At the HSE06 level, the (10-10) surface of Ca2Cu3Zn [P63/mmc] (13.8 Å film) shows a calculated band-gap energy of 0.00 eV.

At the PBEsol level, As at the S position (As_{S}) in CrAg3S4 [No. 121] (1 in every 16 substituted) shows an average DOS within approximately ±0.4 eV of the Fermi level of 0.385 states/eV per atom, a spin polarization near the Fermi level of 48.46 %, a net spin magnetization integrated over the cell of 3.207 Bohr magnetons and a max. atomic spin moment m_s of 1.183 Bohr magnetons.

According to r²SCAN+SOC, a (110)-oriented surface of HfZr2TiN4 [No. 99] (thickness t = 9.0 Å) has an average DOS within approximately ±0.2 eV of the Fermi level of 0.406 states/eV per atom.

At the r²SCAN+SOC level, Sr3CaMgIn3 [No. 160] shows an average DOS within approximately ±0.4 eV of the Fermi level of 0.550 states/eV per atom.

At the PET-OMat-S (machine-learned potential) level, a neutral V vacancy in V3Ag2SbS6 [P-62m] (36-atom cell, from the pure elements) shows a defect formation energy of 4.64 eV.

According to r2SCAN, Sn substituting for Ge (3-fold site) in LaPtGe2 [P21/m] (1 in 16) has an average DOS within approximately ±0.4 eV of the Fermi level of 0.372 states/eV per atom.

At the MS-B86bl level, Mg at the Mo position (Mg_{Mo}) (10-fold site) in MoAl4 [No. 8] (1 in every 6 substituted) shows an average DOS within approximately ±0.4 eV of the Fermi level of 0.297 states/eV per atom.

At the vdW-DF3-opt1 level, the (10-11) surface of Ru5Ni2 [R-3m] (11.4 Å film) shows an average DOS within approximately ±0.2 eV of the Fermi level of 1.329 states/eV per atom.

Experiment gives Ni0.5Pt0.5 (alloy, Fm-3m) an ordered moment of 0.28 μB (for Ni, magnetic diffuse neutron scattering). According to vdW-DF-cx, L10 NiPt [No. 123] has an average DOS within approximately ±0.4 eV of the Fermi level of 1.556 states/eV per atom, a spin polarization near the Fermi level of -31.81 % and a max. atomic spin moment m_s of 0.649 Bohr magnetons.

According to LDA, an atomically thin sheet of ZrSe2 [No. 186] (2-layer stack) has a hole conductivity effective mass (directional harmonic mean) of 0.171 mₑ.

At the PBEsol level, In5S7 [C2/m] (remark: without LO-TO splitting) shows a highest-frequency Γ mode without LO–TO splitting of 319 cm⁻¹.

At the LDA level, a neutral Mg vacancy in MgLaZnIn2 [I-4m2] (25-atom cell, from the pure elements) (remark: doubtful: it includes the strain energy of another functional's geometry) shows a defect formation energy of 0.82 eV.

According to HSE06, B at the C position (B_{C}) (next to 3 Ti and 3 Zr) in Zr2Ti2VC5 [No. 166] (1 in every 20 substituted) has an average DOS within approximately ±0.4 eV of the Fermi level of 0.189 states/eV per atom.

According to HISS, a (10-10)-oriented surface of VMoF6 [No. 148] (thickness t = 7.4 Å) has a max. atomic spin moment m_s of 2.021 Bohr magnetons.

At the r2SCAN level, a (11-20)-oriented surface of Nb4AuAlC2 [No. 187] (thickness t = 6.2 Å) shows an average nearest-neighbor distance of 2.243 Å, a slab thickness between the outermost nuclei of 4.615 Å and a min. internuclear distance of 2.030 Å.

According to SCAN+rVV10, a (001)-oriented surface of monoclinic ZnAs2 (thickness t = 11.7 Å) has an E_vac − E_CBM of 4.82 eV.

At the r2SCAN level, Mg4CdGeS4Te2 [No. 8] shows a hole conductivity effective mass (directional harmonic mean) of 0.341 mₑ and an enthalpy of mixing ΔH_mix from the P3m1 end members Mg2CdS2Te and Mg2GeS2Te of -8.224 meV per atom.

According to SG4, Ga at the Sn position (Ga_{Sn}) in stannite Cu2HgSnS4 (1 in every 4 substituted) has a substitution energy E_sub of -0.56 eV.

At the HSE06 level, a (100)-oriented surface of In4AlPSb4 [No. 44] (thickness t = 8.9 Å) shows a surface energy σ of 0.41 J/m2.

At the r2SCAN level, Hf at the Ti position (Hf_{Ti}) in TiSiC2 [No. 26] (1 in every 8 substituted) shows a calculated largest eigenvalue gap in the neighborhood of the Fermi level of 0.730 eV and a calculated energy gap between occupied and unoccupied states of 0.730 eV.

At the r²SCAN+D3(BJ)-ATM level, a neutral vacancy on the Sc sublattice (V_{Sc}) (site 3 of 3) in Sc5ZrSb6 [No. 12] (simulation box of 48 atoms) shows an average DOS within approximately ±0.4 eV of the Fermi level of 0.223 states/eV per atom.

At the r²SCAN+rVV10 level, TaHf2S4Te2 [No. 8] shows a volume per atom of 24.2 Å^3/atom.

At the PET-OMat-S (machine-learned potential) level, W2Pd12InGa [No. 139] shows a formation energy of -0.27 eV/atom.

At the PET-OMat-S (machine-learned potential) level, Al2PSb [No. 26] shows a volume per atom of 25.1 Å^3/atom.